At the PET-OMat-S (machine-learned potential) level, defect chalcopyrite zinc indium telluride shows a lowest zone-centre optic mode frequency (negative when imaginary) of 50.09 cm-1. According to PBE, Na$_2$TaNbO$_6$ (No. 225) (remark: doubtful) has an electron effective mass m* of 0.41 m0. According to r2SCAN, Y$_2$GeSiO$_7$ (No. 8) has an atomic volume of 14 Å3/atom. According to PW91, CaCdO$_2$ (No. 123) (at the lattice parameters of CaCuO$_2$) (remark: doubtful: the k-mesh, or the interpolation on it, may be too coarse) has an average DOS within approximately ±0.2 eV of the Fermi level of 0.144 states/eV per atom. At the PBEsol level, Sr2ScNbO6 (Amm2) shows a longest O–neighbour distance in the first coordination sphere of 2.155 Å. According to PET-OMat-S (machine-learned potential), CdHg$_4$S$_5$ (No. 156) has an atomic volume of 27 Å3/atom. According to SevenNet-0+D3(BJ) (machine-learned potential), Al$_2$AsPO$_8$ (No. 16) (biaxial ε$_∥$ = -1.6%, (100) plane) has an atomic volume of 14 Å3/atom. At the r2SCAN level, Ta2NbSi6 (C222) (+2% biaxial strain in the (001) plane) shows an average DOS within approximately ±0.2 eV of the Fermi level of 0.304 states/eV per atom, a strain energy of 14.24 meV per atom and an average in-plane stress (tensile positive) of 7.683 GPa. According to PBEsol, hcp Pd (P63/mmc) has a density of 12.09 g/cm^3, an avg. NN distance r$_{NN}$ of 2.719 Å, a lattice constant a of 2.719 Å, a c-axis lattice parameter of 4.567 Å and an average Pd-site bond length (12 nearest neighbors) of 2.745 Å. Experimentally, Pd (Fm-3m) has a density of 12 g/cm³ (at STP). According to PBE, silver indium oxide (No. 160) has a density of 7.196 g/cm^3, an avg. NN distance r$_{NN}$ of 2.198 Å, a lattice constant a of 3.288 Å, a c-axis lattice parameter of 18.83 Å and an average In-site bond length (6 nearest neighbors) of 2.217 Å. At the PBEsol level, Sc$_4$InAl$_2$GaN$_8$ (No. 10) (uniaxially strained by -1% along [010]) shows an electron effective mass m* of 0.25 m0. At the r2SCAN+rVV10 level, Ga$_5$P$_2$As$_3$ (No. 160) shows a calculated energy band gap of 1.3 eV. As measured, GaAs0.6P0.4 (alloy, F-43m) has a band gap of 1.91 eV (300 K). At the SevenNet-0 (machine-learned potential) level, BaSnHf$_2$O$_6$ (No. 121) shows an atomic volume of 14 Å3/atom. According to PBEsol, TiCr$_3$Al$_2$C$_2$ (No. 156) (uniaxially strained by +1.2% along [11$\bar{2}$0]) has an average DOS within approximately ±0.2 eV of the Fermi level of 0.596 states/eV per atom, a strain energy of 1.574 meV per atom and a σ$_{uniaxial}$ (tensile > 0) of 3.673 GPa. According to PBE, Pd$_3$Ni$_3$Mn$_2$N$_2$ (No. 99) (uniaxially strained by +1.6% along [001]) has a net magnetic moment μ of 1.0 μB per atom. According to PET-OMAD-S (machine-learned potential), RuRh (No. 5) (biaxial ε$_∥$ = -1%, (010) plane) has an atomic volume of 13 Å3/atom.